First-principles data

Compound & Symmetry & System & Functional & Remark & Result & lab value \\
\hline
AlSc4BN6 & P3m1 & - & PBEsol & - & directional harmonic mean hole mass ⟨1/m_h*⟩⁻¹ 2.322 mₑ & - \\
ordered W0.5Mo0.5O3 & P4/nmm & (001) in-plane biaxial strain of -3% & PBEsol & - & volume 13.7 Å³/atom & - \\
In2CS & R3m & +2% biaxial strain in the (0001) plane & PBEsol & - & strain energy E_s 8.512 meV atom⁻¹; average in-plane stress (σ_xx + σ_yy)/2 (tensile > 0) 3.282 GPa & - \\
GaIn2ScN4 & Cm & (001) in-plane biaxial strain of -1.5% & GLLB-SC & - & conduction-band effective mass 0.18 mₑ & - \\
CuAu-ordered GaAs0.5Sb0.5 & - & - & PBEsol & - & volume 25.6 Å³/atom & - \\
AuLi3 & Fm-3m & - & PBEsol & - & lowest zone-centre optic mode frequency (negative when imaginary) 175.1 cm-1 & - \\
ZrBaTe3 & P6_3/mmc & - & r²SCAN+SOC & doubtful: it includes the strain energy of another functional's geometry & E_f -1.40 eV per atom & - \\
WSSe & - & 2D sheet & HSE06 & - & ionisation energy 5.74 eV & - \\
Ir2MgO4 & Fd-3m & - & PBEsol & - & E_f -1.06 eV per atom & - \\
ordered Cd0.8Hg0.2Se & I-4m2 & (100) in-plane biaxial strain of +3% & HSE06 & - & calculated VBM–CBM gap 0.88 eV & - \\
ordered Sn0.5Ge0.5 & F-43m & - & LDA & - & volume 27.8 Å³/atom & - \\
TiVSi2 & Immm & +2% uniaxial strain along [001] & MACE-MPA-0 (machine-learned potential) & - & volume 13.7 Å³/atom & - \\
V7WN8 & P-3m1 & - & PET-OMat-S (machine-learned potential) & - & volume 8.9 Å³/atom & - \\
In3Ga2ScN6 & C2/m & - & PBEsol & - & conduction-band effective mass 0.14 mₑ & - \\
Ta5WN6 & C2/m & - & PBE & - & mass per unit volume 15.03 g cm⁻³; avg. NN distance r_NN 2.227 angstrom; a-axis lattice constant 12.81 angstrom; cell parameter along the b axis 2.914 angstrom; unit-cell parameter c 7.756 angstrom; lattice angle β of the conventional cell 116.5 degrees & - \\
Pb2AsTaO6 & Amm2 & - & PBEsol & - & volume 14.6 Å³/atom & - \\
Ti2NbCN2 & P-3m1 & -3% biaxial strain in the (0001) plane & PBE & - & calculated VBM–CBM gap 0.00 eV & - \\
RhPd & P4/mmm & - & PBEsol & without LO-TO splitting & highest phonon wavenumber at q = 0 (without LO–TO splitting) 233 cm-1 & - \\
Au2HfS3 & Cc & - & PBE & - & average Hf-site bond length (4 nearest neighbors) 2.430 angstrom & - \\
Hf2SrBaO6 & P4/mmm & uniaxial [100] strain of +0.8% & PBEsol & - & unit-cell parameter c 8.237 angstrom; mass per unit volume 7.979 g cm⁻³; avg. NN distance r_NN 2.226 angstrom; shortest bond length from Ba to its first coordination sphere 2.926 angstrom; longest Ba–X distance (X = first-shell neighbor) 2.963 angstrom; average strain perpendicular to the loading direction -0.147 % & - \\
BiSbTe3 & Immm & - & r2SCAN & - & volume 32.9 Å³/atom & - \\
FeB-type TiSi & Pnma & - & PBE & - & a-axis lattice constant 6.538 angstrom; cell parameter along the b axis 3.650 angstrom; unit-cell parameter c 5.011 angstrom; mass per unit volume 4.219 g cm⁻³; avg. NN distance r_NN 2.489 angstrom; shortest bond length from Si to its first coordination sphere 2.410 angstrom & a = 6.55, b = 3.64, c = 4.99 Å (published cell of synthetic TiSi, on the paper's own axes), density = 4.21 g/cm³ (X-ray) \\
In2GaP3 & Imm2 & - & PET-OMAD-S+D3(BJ) (machine-learned potential) & without LO-TO splitting & highest phonon wavenumber at q = 0 (without LO–TO splitting) 371 cm-1 & - \\
ordered Sn0.5Ge0.5S & - & 2D sheet, uniaxial strain of -1.5% in the sheet plane, transverse to the shortest primitive vector & PBE & - & CBM depth below vacuum 3.76 eV & - \\
β-GaSe & - & under 0.5 GPa & LDA & - & volume 23.2 Å³/atom & GaSe (P63/mmc) at ambient pressure: volume = 24.13 Å³/atom (diffraction) \\
InGa4AlN6 & Cm & -1% biaxial strain in the (010) plane & PBEsol & - & longest Ga–X distance (X = first-shell neighbor) 1.990 angstrom; out-of-plane strain ε_⊥ for the (010) orientation 0.711 % & - \\
Pd2SrAs2 & I4/mmm & under 4 GPa & LDA & - & a-axis lattice constant 4.262 angstrom; unit-cell parameter c 10.06 angstrom; mass per unit volume 8.184 g cm⁻³; avg. NN distance r_NN 2.631 angstrom; shortest bond length from Pd to its first coordination sphere 2.488 angstrom; longest Pd–X distance (X = first-shell neighbor) 2.488 angstrom & Pd2SrAs2 (ThCr2Si2-type, collapsed tetragonal, I4/mmm) at ambient pressure: a = 4.376, c = 10.167 Å (powder XRD) \\
Gd2CoC4 & Ibam & - & PBE+U & - & E_f -0.21 eV per atom & - \\
Ga6PAs3Sb2 & Pmm2 & - & r2SCAN & doubtful: it includes the strain energy of another functional's geometry & E_f -0.35 eV per atom & - \\
TaLuO4 & P-4m2 & - & r2SCAN & - & E_f -3.45 eV per atom & - \\
FeRbCl3 & P6_3/mmc & +2% (0001) biaxial strain, out-of-plane dimension fixed & r2SCAN & - & total magnetic moment per atom 0.80 Bohr magnetons per atom & - \\
Sn2Ga3Ag3 & Pmm2 & under 2 GPa & SCAN & - & D(E) averaged from about 0.2 eV below to about 0.2 eV above E_F 0.362 states/eV per atom & - \\